DFT results

As measured, YNbO4 (C2/c) at ambient pressure has a volume of 12.22 Å³/atom (diffraction). We ran revPBE on YNbO4 (space group P-4m2) (at 12 GPa) and found that its cell volume per atom is 11.3 Å3/atom.

We ran MEAM (force field) on LiMg2 intermetallic (space group P-6m2) and found that its cell volume per atom is 21.7 Å3/atom.

Experiment gives unstrained LaGa2 (P6/mmm) a volume of 23.71 Å³/atom (diffraction). We ran r²SCAN on LaGa2 intermetallic (space group P6/mmm) (-0.75% biaxial strain in the (0001) plane) and found that its cell volume per atom is 23.8 Å3/atom.

When As1 F1 Hg2 (space group P-6m2) (+0.75% biaxial strain in the (0001) plane) is calculated with PBE, the cell volume per atom is 24.9 Å3/atom.

We ran PBEsol on Al1 Ga2 In1 O8 Zn2 (space group Pm) (-0.5% uniaxial strain along [100]) and found that its cell volume per atom is 11.0 Å3/atom.

When Ni3Sn2Bi2 intermetallic (space group C2/m) (+4.5% biaxial strain in the (001) plane) is calculated with r²SCAN (remark: doubtful: the cell's symmetry or starting geometry may have kept it from a lower structure), the cell volume per atom is 20.2 Å3/atom.

When PtPdNi2Si4 (space group Pm) (+1.6% biaxial strain in the (001) plane) is calculated with PBEsol, the cell volume per atom is 13.6 Å3/atom.

When Ga1 In3 P1 Sb3 (space group Pmm2) is calculated with PBE, the cell volume per atom is 32.2 Å3/atom.